Within HSE06 hybrid DFT, cubic sodium tetraselenophosphate is found to have a computed E_gap of 2.01 eV. Within HSE06 hybrid DFT, CoSb3 (Im-3) is found to have a computed E_gap of 0.77 eV. When it is measured, the band gap is 0.03 eV (skutterudite, ultraviolet photoemission spectroscopy). Within HSE06 hybrid DFT, orthorhombic CaRh2O4 (Pnma) is found to have a computed E_gap of 2.75 eV. Within r2SCANh, Li15CuTa16O48 (P-1) is found to have a computed E_gap of 2.22 eV. Within r2SCAN+rVV10, orthorhombic SrAg2GeTe4 (I222) is found to have a computed E_gap of 0.00 eV. monoclinic Ba24Sr11CrO36 (Pm) was studied in r2SCAN0, where its computed E_gap equals 3.52 eV. Within r2SCANh, cubic HfSi26C27 (F-43m) is found to have a computed E_gap of 2.33 eV. Within PBE0, cubic NiTi8Sn7F48 (Fm-3m) is found to have a computed E_gap of 4.66 eV.